DFT results

When rhombohedral Cs2MgC2O6 (No. 166) is calculated with DFT (PBEsol) (remark: doubtful: it relaxed to a cell whose proportions differ from the given one's by over 8%), the hole eff. mass (directional harmonic avg.) is 1.856 mₑ, the shear modulus (VRH average) is 16.83 GPa, the Hill-averaged Young's modulus is 41.67 GPa, the elastic stiffness constant C11 is 107.7 GPa and the elastic stiffness constant C12 is 40.95 GPa.

We ran DFT (PBEsol) on Ga7P3As3Sb (R3m) and found that its cell volume per atom is 22 Å3/atom.

We ran hybrid DFT (HSE06) on tetragonal zircon BiVO4 (No. 141) (+1.6% uniaxial strain parallel to [100]) and found that its cell volume per atom is 14 Å3/atom. When unstrained BiVO4 (I41/amd) is measured, the volume is 14.63 Å³/atom (diffraction).

We ran DFT (PBEsol) on tetragonal TaZnPtNi (No. 119) (remark: without LO-TO splitting) and found that its highest phonon wavenumber at q = 0 (without LO–TO splitting) is 217 cm-1.

When trigonal Nb2CuCS2 (No. 156) (at p = 5 GPa) is calculated with PBEsol+DMFT, the largest screened d-shell local moment in the paramagnetic phase is 0.073 Bohr magnetons, the largest instantaneous d-shell magnetic moment is 1.674 Bohr magnetons and the effective mass enhancement is 1.063.

We ran DFT (r2SCAN) on tetragonal MnGaGe (No. 129) (+2.25% shear, axes [110] and [001]) and found that its theoretical band gap is 0.0 eV.

We ran DFT (r2SCAN) on tetragonal La3Ga (No. 139) and found that its DOS within ~0.2 eV of E_F is 1.243 states/eV per atom, its mean Fermi speed is 3.805 10⁵ m/s, its direction-averaged Drude plasma frequency is 4.538 eV, its ab-plane unscreened plasma frequency is 4.610 eV, its bulk resistivity × MFP, directional mean is 10.58 10⁻¹⁶ Ω m² and its ρ_0λ within the basal plane is 10.36 10⁻¹⁶ Ω m².

We ran DFT (r2SCAN) on trigonal SrCa2Te3 (No. 164) and found that its Debye temperature from elastic constants is 240.0 K.

We ran DFT (PBEsol) on rhombohedral Ti3Mo3AgCu (No. 146) (remark: without LO-TO splitting) and found that its highest phonon wavenumber at q = 0 (without LO–TO splitting) is 290 cm-1.

When rhombohedral ordered Sb2S0.5Se1.5Te (No. 160) is calculated with r2SCAN+D3(BJ) (remark: without LO-TO splitting), the highest phonon wavenumber at q = 0 (without LO–TO splitting) is 235 cm-1.

When rhombohedral InHCl2 (No. 166) is calculated with DFT (PBEsol), the theoretical band gap is 2.7 eV.

We ran hybrid DFT (HSE06) on monoclinic MgGeAs2O8 (No. 12) and found that its theoretical band gap is 4.0 eV.

When rhombohedral TaNb2WO6 (No. 146) is calculated with hybrid DFT (HSE06) (remark: doubtful: the cell and its end members may not have kept one structure), the formation energy referenced to the R3 phases of Nb3WO6 and Ta3WO6 is -4.103 meV atom⁻¹.

When Ba2AgSb (R3m) is calculated with TPSS (remark: doubtful: it includes the strain energy of another functional's geometry), the E_form is -0.6 eV atom⁻¹.

When monoclinic Al4SbN3 (No. 4) is calculated with DFT (PBEsol), the cell volume per atom is 14 Å3/atom.

When rhombohedral Rb2SrSe2O8 (No. 166) is calculated with hybrid DFT (HSE06), the cell volume per atom is 17 Å3/atom.

When NbB4 (P63/mmc) is calculated with HISS+SOC, the cell volume per atom is 9 Å3/atom.

We ran DFT (r2SCAN) on 1T-PtSe2 (No. 164) and found that its DOS within ~0.4 eV of E_F is 0.208 states/eV per atom.

When tetragonal ScGeS (No. 129) is calculated with hybrid DFT (HSE06), the DOS within ~0.2 eV of E_F is 0.265 states/eV per atom.

We ran PET-OMat-S (machine-learned potential) on orthorhombic YMg5Pd3Zn3 (No. 44) and found that its lowest zone-center optical phonon frequency (negative if imaginary) is -28.15 cm-1.

We ran PBEsol+DMFT on rhombohedral CoSnF6 (No. 148) and found that its largest screened d-shell local moment in the paramagnetic phase is 2.918 Bohr magnetons and its largest instantaneous d-shell magnetic moment is 2.933 Bohr magnetons.

We ran hybrid DFT (HSE06) on rhombohedral RbAg2YCl6 (No. 148) (remark: without LO-TO splitting) and found that its highest phonon wavenumber at q = 0 (without LO–TO splitting) is 253 cm-1.

When ScTi2Al4 (I4/mmm) is calculated with DFT (r2SCAN), the ρ is 3.382 g/cm^3, the average nearest-neighbor distance ⟨d_NN⟩ is 2.704 Å, the a is 6.727 Å, the lattice parameter c is 5.395 Å and the avg. NN distance at the Sc site (4 neighbors) is 2.871 Å.

When monoclinic FeCo3Ni2 (No. 10) is calculated with DFT (LDA), the DOS within ~0.2 eV of E_F is 1.140 states/eV per atom, the spin polarization near E_F is -62.55 % and the largest on-site spin moment is 2.397 Bohr magnetons.

We ran hybrid DFT (HSE06) on beta-PbO2 ((100) plane strained biaxially by -1.2%) and found that its theoretical min. direct gap is 0.727 eV, its strain energy is 1.998 meV atom⁻¹ and its mean biaxial stress (tension positive) is -2.062 GPa.

We ran hybrid DFT (HSE06) on hexagonal KAuBr2 (No. 194) and found that its ρ is 3.569 g/cm^3, its average nearest-neighbor distance ⟨d_NN⟩ is 2.642 Å, its a is 5.273 Å, its lattice parameter c is 15.30 Å and its average distance from the Br site to its first coordination shell is 2.402 Å.

We ran DFT (PBEsol) on Pb2TaO4 (I4/mmm) (at 2 GPa) and found that its DOS within ~0.2 eV of E_F is 0.370 states/eV per atom.

We ran r2SCAN-L on orthorhombic Pd2B (No. 58) ((100) plane strained biaxially by -2.4%) and found that its DOS within ~0.2 eV of E_F is 0.277 states/eV per atom, its strain energy is 7.515 meV atom⁻¹ and its mean biaxial stress (tension positive) is -3.808 GPa.

We ran hybrid DFT (HSE06) on monoclinic ordered Na0.5Li0.5AuPbTe2 (No. 3) and found that its cell volume per atom is 31 Å3/atom.

We ran MACE-MPA-0 (machine-learned potential) on Nb4Au3 (P6/mmm) (remark: without LO-TO splitting) and found that its highest phonon wavenumber at q = 0 (without LO–TO splitting) is 212 cm-1.

We ran DFT (PBEsol) on orthorhombic SrAgZn2Al (No. 44) (remark: without LO-TO splitting) and found that its highest phonon wavenumber at q = 0 (without LO–TO splitting) is 236 cm-1.

When triclinic Lu3AuO6 (No. 2) (fixed Lu3CuO6 cell) is calculated with HSE12 (remark: without LO-TO splitting), the highest phonon wavenumber at q = 0 (without LO–TO splitting) is 741 cm-1.